According to r2SCAN+D3(BJ), C6Al2Cl10N2S4 in P-1 has a calculated band-gap energy of 0.91 eV.
According to SevenNet-0 (machine-learned potential), PtBa2LiO6 in P4/mmm has a C44 of 26.79 GPa, a Poisson's ratio νH in the Hill approximation of 0.367, a polycrystalline longitudinal sound velocity of 4.382 km s⁻¹, a speed of sound (shear waves, polycrystal) of 2.009 km s⁻¹ and a Debye temperature from elastic constants of 280.8 K.
According to r2SCAN, Ta8Mo in I4/mmm has a volume of 17.7 A^3/atom.
According to SevenNet-l3i5 (machine-learned potential), Ag5Ta in P4/mmm has a B0 of 114 GPa.
At the HSE06 level, wurtz-stannite Cu2MgSiS4 ((100) plane strained biaxially by -0.75%) shows a calculated lowest direct band-gap energy E_dir of 3.122 eV, a ΔE vs. the undeformed cell of 0.843 meV/atom and a ⟨σ∥⟩ (tension positive) of -0.932 GPa. In the lab, unstrained Cu2MgSiS4 (Pmn21) shows an optical gap of 3.2 eV (at an unstated temperature, by diffuse reflectance).
At the PET-OMAD-S (machine-learned potential) level, AlRbP in C2/m (uniaxial strain ε = +1.6% along [010]) shows a volume of 25.4 A^3/atom.
At the HSE06 level, ZnCd2MgTe4 in R3m (R3m atomic arrangement with 20% mixed pairs) shows an E_form of -0.69 eV atom⁻¹.
According to HSE06, Mn6C in P-31m has a volume of 9.5 A^3/atom.